Calculated properties

Q: What does GGA-PBEsol give for KNaCdTe2 (I-4m2)?
A: The volume is 32.6 Å³ per atom.

Q: What does HSE give for VInF3 (Pm-3m)?
A: The volume is 14.9 Å³ per atom.

Task: estimate the WC result for SrAgAsO4 (Cmcm).
Answer: volume 15.1 Å³ per atom

Task: estimate the r²SCAN+D3(BJ)-ATM result for Ba2TlTaO6 (Fm-3m).
Answer: volume 14.9 Å³ per atom

Q: What does HSE give for Ti6Ga2C (P4/mmm) (-1% uniaxial strain along [001])?
A: The volume is 14.9 Å³ per atom.

Task: estimate the r²SCAN result for Cd4Hg2Se2TeS3 (C2).
Answer: volume 28.2 Å³ per atom

Q: What does HISS give for BaAg2SnO4 (I222)?
A: The volume is 16.5 Å³ per atom.

Q: What does r²SCAN give for NiAl2 (Fm-3m)?
A: The volume is 14.9 Å³ per atom.

Q: What does r²SCAN give for V8Ir (I4/mmm)?
A: The volume is 13.2 Å³ per atom.

Q: What does LDA give for ordered Rb0.5K0.5Br (R-3m)?
A: The volume is 34.6 Å³ per atom.

Q: What does GGA-PBEsol give for ordered Hg0.75Zn0.25S0.5Te0.5 (Pmm2) (-2.4% biaxial strain in the (001) plane)?
A: The volume is 27.6 Å³ per atom.

Q: What does r²SCAN give for Mg4Nb2Pd3Au3 (I4/mmm)?
A: The volume is 16.5 Å³ per atom.

Q: What does MACE-MPA-0 (machine-learned potential) give for Zn3Al2S5Se (R3) (-1% biaxial strain in the (0001) plane)?
A: The volume is 21.6 Å³ per atom.

Task: estimate the HSE result for Er2SbO2 (I4/mmm).
Answer: volume 19.2 Å³ per atom

Q: What does PET-OMAD-S (machine-learned potential) give for NiCu2Zn (P4/mmm)?
A: The volume is 11.4 Å³ per atom.
In experiments on it, the volume is 12.01 Å³/atom (diffraction).

Q: What does GGA-PBEsol give for ordered Cs0.5K1.5AuSb (Pm)?
A: The volume is 34.8 Å³ per atom.